PBEsol+DMFT run on tetragonal RuIr5 (110) [P4/mmm, tetragonal], 3.8 Å thick film finished: largest lasting moment of a d shell in the paramagnet = 0.335 μB, largest instantaneous moment of a d shell = 1.642 μB, mass enhancement of the quasiparticles = 1.063
DFT (r2SCAN) run on tetragonal BaZn6Si2 [P4/mmm, tetragonal], Hg atom occupying a Zn lattice site (12-fold site), 1 out of 24 finished: lattice constant a = 4.183 Å, lattice constant c = 9.357 Å, mean distance from the doped site to its 12 nearest neighbours = 2.891 Å, change in volume per atom = 1.276 %
TM run on trigonal WTi5C4Si2 [P3m1, trigonal] finished: density of states within about 0.4 eV of the Fermi level = 0.305 states/eV per atom
r2SCAN+D4 run on orthorhombic SrCaHgP2 [Cmc21, orthorhombic] finished: mean electron mass = 0.18 electron masses
TASK run on WReS4, two-dimensional crystal finished: density of states within about 0.4 eV of the Fermi level = 0.397 states/eV per atom
DFT (r2SCAN) run on tetragonal MnFe2PdNi2 (110) [P4/mmm, tetragonal], 7.4 Å thick film finished: surface energy = 2.01 J/m²
vdW-DF3-opt2 run on tetragonal ordered Hf0.5Zr0.5SnS4 [I-4m2, tetragonal], neutral Hf-on-Sn antisite defect (site 1 of 2), 24-atom cell, chemical potentials of the pure elements (remark: doubtful: it includes the strain energy of another functional's geometry) finished: defect formation energy = -2.62 eV
r2SCAN+D3(BJ) run on trigonal MgScCu2Ga2 (11-20) [P-3m1, trigonal], 10.6 Å thick film finished: density of states within about 0.2 eV of the Fermi level = 0.458 states/eV per atom
DFT (r2SCAN) run on beta-cristobalite silicon dioxide [I-42d, tetragonal], Ir atom occupying a Si lattice site, 12.5% Ir substitution finished: net spin moment of the cell = 1 μB, largest spin moment on one atom = 0.489 μB
MACE-MPA-0 (machine-learned potential) run on orthorhombic ZrPdSi [Pnma, orthorhombic], Li atom occupying a Pd lattice site, 1 out of 8 finished: substitution energy = 1.28 eV
hybrid DFT (HSE06) run on hexagonal YRu6As4 [P-6m2, hexagonal], Ge atom occupying an As lattice site (9-fold site), 1 out of 12 finished: density of states within about 0.4 eV of the Fermi level = 0.359 states/eV per atom
HSE06@PBE run on Sn2S3Se [Cm], sheet, 2 layers finished: calculated smallest direct gap = 1.825 eV
BEEF-vdW run on orthorhombic strontium zirconium oxide [Pnma, orthorhombic] finished: calculated widest gap near the Fermi level = 3.865 eV, calculated gap between filled and empty levels = 3.865 eV
vdW-DF-cx run on Ti2AgAl3 [P3m1] (remark: doubtful: it includes the strain energy of another functional's geometry) finished: energy of formation = -0.11 eV per atom
MACE-MPA-0 (machine-learned potential) run on Yb2Ni4As3P [Amm2] finished: volume = 15.7 Å³ per atom
r2SCAN+SOC run on rhombohedral Na4BaAs2 (11-20) [R-3m, rhombohedral], 12.5 Å thick film (remark: doubtful: it includes the strain energy of another functional's geometry) finished: surface energy = 0.50 J/m²
WC run on hexagonal K6AsBi [P-6m2, hexagonal] (remark: doubtful: it includes the strain energy of another functional's geometry) finished: energy of formation = -0.44 eV per atom
r2SCAN+SOC run on orthorhombic ZrAgAl (100) [Cmcm, orthorhombic], 9.3 Å thick film finished: density of states within about 0.2 eV of the Fermi level = 0.506 states/eV per atom
SCAN+rVV10 run on tetragonal BaGaAlSe4 [P4/nbm, tetragonal] finished: energy of formation = -1.35 eV per atom
DFT-PBEsol run on Au4Si, (110)-oriented film, approx. thickness 8 Å, Ag instead of the outermost Au finished: mean distance to the nearest neighbour = 2.457 Å, height between the outermost atoms = 6.845 Å, distance from a replaced site to the nearest atom of the rest of the film = 2.535 Å
TM run on Ni3C [R-3c], F substituting for C, 1 in 8 (remark: doubtful: the average over energy may be far from the value at the Fermi level itself, and can even change the other way) finished: density of states within about 0.4 eV of the Fermi level = 0.723 states/eV per atom
DFT-PBEsol run on rhombohedral CaNi4O8 [R-3m, rhombohedral], S atom occupying an O lattice site (site 1 of 2), 1 out of 16 (remark: doubtful: the moment doesn't fit the electron count, so bands are partly filled on this k-mesh) finished: density of states within about 0.4 eV of the Fermi level = 0.509 states/eV per atom, spin polarisation near the Fermi level = 33.62 %, net spin moment of the cell = 3.393 μB, largest spin moment on one atom = 1.292 μB
DFT (r2SCAN) run on Pt3Ni5 [Cmmm], Au substituting for Pt (next to 8 Ni and 4 Pt), 1 in 12 finished: substitution energy = 0.61 eV
hybrid DFT (HSE06) run on CuInS2 [R3m], (11-20) surface, 7.8 Å film finished: calculated smallest direct gap = 1.316 eV [experimental value: bulk CuInS2 (chalcopyrite, I-42d): band gap 1.5 eV (298 K)]
r2SCAN+D3(BJ) run on monoclinic ordered Sn0.5Ge0.5S0.75Se1.25 [Pm, monoclinic], two-dimensional crystal, 2 ML finished: calculated smallest direct gap = 0.619 eV
hybrid DFT (HSE06) run on tetragonal Cu3In (100) [I4/mmm, tetragonal], 3.8 Å thick film finished: work function = 4.13 eV
hybrid DFT (HSE06) run on AgAlSTe [I212121] (remark: doubtful: two programs disagree under PBEsol) finished: lattice constant c = 11.07 Å
PET-MAD-S 1.6 (machine-learned potential) run on rhombohedral ordered Ba0.5Sr0.375Ca0.125Te [R-3m, rhombohedral] finished: bulk modulus = 34 GPa
DFT (r2SCAN) run on tetragonal Ca2YCu2 [P4/mbm, tetragonal], neutral Y vacancy, 30-atom cell, chemical potentials of the pure elements finished: defect formation energy = 1.03 eV
DFT (r2SCAN) run on cubic LiZrNiIn [F-43m, cubic], neutral Zr vacancy, periodic cell with 32 atoms finished: calculated widest gap near the Fermi level = 0.356 eV, calculated gap between filled and empty levels = 0.000 eV
hybrid DFT (HSE06) run on trigonal magnesium orthosilicate [P-3m1, trigonal], Ga atom occupying a Si lattice site, 1 out of 6 finished: substitution energy = 6.37 eV
evGW@r2SCAN run on rhombohedral ordered Mg0.5Zn0.5Ga2O4 [R3m, rhombohedral] finished: calculated widest gap near the Fermi level = 5.146 eV, calculated gap between filled and empty levels = 5.146 eV [experimental value: Mg0.5Zn0.5Ga2O4 (alloy, Fd-3m): band gap 4.75 eV (optical absorption)]